At the r2SCAN level, NiAuSb4 [P21/c] shows a calculated bandgap energy of 0.00 eV. At the r2SCAN level, hexagonal Ca2Y3Si3O13 [P6_3/m] shows a mean Bader charge on calcium atoms of 1.64 e, a mean Bader charge on yttrium atoms of 2.31 e, a mean Bader charge on silicon atoms of 3.30 e and a mean Bader charge on oxygen atoms of -1.55 e. At the r2SCAN+rVV10 level, monoclinic Rb2AuCdO [P2_1/m] shows an imaginary part of the interband dielectric function at 0.5 eV of 2.2, an imaginary part of the interband dielectric function at 0.75 eV of 2.2, an imaginary part of the interband dielectric function at 1 eV of 1.5, an imaginary part of the interband dielectric function at 1.25 eV of 1.8, an imaginary part of the interband dielectric function at 1.5 eV of 1.1 and an imaginary part of the interband dielectric function at 2 eV of 1.8. According to r2SCAN, hexagonal La3CuSiS7 [P6_3] has a number of electrons in occupied 3p states per S atom of 4.7 and a mean energy of the filled sulfur 3p states measured from the valence band edge of -2.44 eV. According to r2SCAN, Ti5Ru4Au [P4/mmm] has a number of electrons in occupied 3d states per Ti atom of 2.8, an occupied Ti 3d band center relative to the Fermi level of -2.56 eV, a number of electrons in occupied 4d states per Ru atom of 7.4, an occupied Ru 4d band center relative to the Fermi level of -3.05 eV, a number of electrons in occupied 5d states per Au atom of 9.6 and an occupied Au 5d band center relative to the Fermi level of -5.25 eV. According to r2SCAN, V2Ru3Pd3 [Pmmm] has a reflectance at 450 nm of 73 %, a reflectance at 550 nm of 72 %, a reflectance at 633 nm of 72 % and a reflectance at 650 nm of 72 %. According to r2SCAN, monoclinic NiRuP4 [P2/m] has a ratio of absorption cross-section to particle volume for a small sphere suspended in water at wavelengths of 400 to 700 nm of 7.4 μm²/μm³ and a ratio of absorption cross-section to particle volume for a small sphere suspended in water at wavelengths of 700 to 1350 nm of 3.5 μm²/μm³. According to r2SCAN+rVV10 shifted to the HSE06 gap, hexagonal tellurium [P6_3mc] has a refractive index n (λ → ∞) of 6.54, an optical dielectric constant of 42.8, an index of refraction at 589 nm of 4.24, a long-wavelength birefringence of 0.104, a birefringence Δn at 589 nm of 0.978 and a lowest photon energy with direct absorption coefficient α_dir ≥ 1 μm⁻¹ of 0.61 eV. When Te (P3121) is measured, the refractive index is 4.8 (single crystal, at 10600 nm, light polarisation listed as parallel, [100] acoustic wave), the electronic permittivity is 23 (in the basal plane) and the size of the birefringence is 1.45 (single crystal).